Computed values

Cd substituting for Cu (site 1 of 2) in Cu3SbSe4 (I-42m) (8.33% Cd) was studied in PBE (remark: doubtful: the average over energy may be far from the value at the Fermi level itself, and can even change the other way), where its mean density of states in a window of roughly ±0.4 eV centred on E_F equals 0.431 states/eV per atom.

Within MACE-MPA-0 (machine-learned potential), the neutral point defect O_i in trigonal Ga3AsSb2 (P3m1, no. 156) (biaxial ε_∥ = +3% in (0001) ({111} in cubic indices), 24 atoms/cell, μ_i from the pure elements) is found to have an E_form of -1.3 eV.

Within HSE06, tetragonal SrTiO3 (I4/mcm, no. 140) is found to have a calculated bandgap of 3.3 eV. When it is measured, the band gap is 3.25 eV (perovskite, single crystal, 8 K, time-gated photoluminescence).

Within rigid-ion Morse (force field), the orthorhombic TiGeO4 (100) surface (Pmn2_1, no. 31) (5.8 Å slab) is found to have a surface energy σ of 1.7 J/m^2.

Within r2SCAN, the trigonal GaAlAsSb (11-20) surface (P3m1, no. 156) (4.2 Å slab) is found to have a surface energy σ of 0.5 J/m^2.

Within r2SCAN, B2 CoFe (Pm-3m, no. 221) is found to have a mean density of states in a window of roughly ±0.2 eV centred on E_F of 0.340 states/eV per atom, an average Fermi velocity of 6.079 10⁵ m/s, a spin polarization near E_F of -17.37 % and a largest local spin magnetic moment μ_spin of 3.104 Bohr magnetons. In the lab, it shows an ordered moment of 2.8 μB (for Fe, ordered alloy, approximate, neutron diffraction and magnetization).

the monoclinic AlBN2 (010) surface (Cm, no. 8) (5.4 Å slab) was studied in optB88-vdW, where its electron affinity χ equals 3.3 eV.

A 2D sheet of brucite (MgH2O2) (3 ML) was studied in PBE+D3(BJ), where its thickness between the outermost atoms equals 13.23 Å and its average interlayer distance d equals 4.612 Å.

Within LDA, the orthorhombic Ni2GeSi (110) surface (Pmm2, no. 25) (4.5 Å slab) (remark: doubtful: it includes the strain energy of another functional's geometry) is found to have a surface energy σ of 1.3 J/m^2.

The neutral point defect Ti_Pt in orthorhombic Ti2PtNiSi2 (Pmc2_1, no. 26) (24-atom simulation cell) was studied in LDA, where its calculated ε(lowest unoccupied) − ε(highest occupied) equals 0.000 eV.

Within PBE, the (010) surface of ZrTiW2N2 (Amm2) (7.0 Å film) (remark: doubtful: the cell's symmetry or starting geometry may have kept it from a lower structure) is found to have an average nearest-neighbor distance of 2.088 Å, a slab thickness between the outermost nuclei of 6.053 Å and a minimum interatomic distance of 2.005 Å.

Within SevenNet-l3i5 (machine-learned potential), tetragonal V2CoNiGe2 (P-4m2, no. 115) is found to have a cell volume per atom of 14 A^3/atom.